| Crystal | Symmetry | System | Functional | Result | expt. |
|---|---|---|---|---|---|
| rhombohedral Ca$_2$Zn$_3$Se$_5$ | R3m | - | LDA | hole mass (harmonic mean over directions) 0.429 m_e | - |
| Pd2Tl3 | P-3m1 | - | r2SCAN-L | calculated band gap 0.0 eV | - |
| tetragonal TaFeNi$_2$ | I4/mmm | - | BEEF-vdW | density of states within about 0.4 eV of the Fermi level 0.764 states/eV per atom; spin polarisation near the Fermi level -52.81 %; largest spin moment on one atom 1.892 μB | - |
| Zn2LaInSi | I4mm | on the lattice of Mg2LaInSi | HSE | density of states within about 0.2 eV of the Fermi level 0.483 states/eV per atom | - |
| tetragonal Sc$_2$NbVSi$_2$ | P$\bar{4}$m2 | - | r2SCAN+D3(BJ) | density of states within about 0.4 eV of the Fermi level 0.598 states/eV per atom; spin polarisation near the Fermi level 8.25 %; energy of mixing from ScNbSi and ScVSi in the P4/nmm structure -3.365 meV/atom | - |
| orthorhombic ScPt$_2$In | Cmcm | - | LDA | density of states within about 0.2 eV of the Fermi level 0.479 states/eV per atom | - |
| NbSn2 | I4/mmm | - | r2SCAN+rVV10+SOC | volume 20 Å³/atom | NbSn2 (Fddd): volume = 22.12 Å³/atom (diffraction) |
| cubic RuIr$_7$ | Fm$\bar{3}$m | - | r²SCAN | density 21.29 g/cm³; mean distance to the nearest neighbour 2.712 Å; lattice constant a 7.671 Å; mean distance from the Ir site to its 12 nearest neighbours 2.712 Å | - |
| monoclinic NiPdAg$_2$O$_4$ | P2/m | - | BEEF-vdW | lowest optical phonon at the zone centre (negative if imaginary) 36.37 cm⁻¹ | - |
| trigonal Ga$_5$AlN$_2$Sb$_4$ | P3m1 | - | HISS | volume 22 Å³/atom | - |
| orthorhombic RuSi | Pnma | - | r2SCAN-L | formation energy -0.5 eV/atom | RuSi (phase not stated): formation enthalpy = -84.098 kJ/mol, or -0.43581 eV/atom |
| monoclinic Co$_2$SbAsS$_2$ | P2$_1$ | - | r²SCAN | volume 15 Å³/atom | - |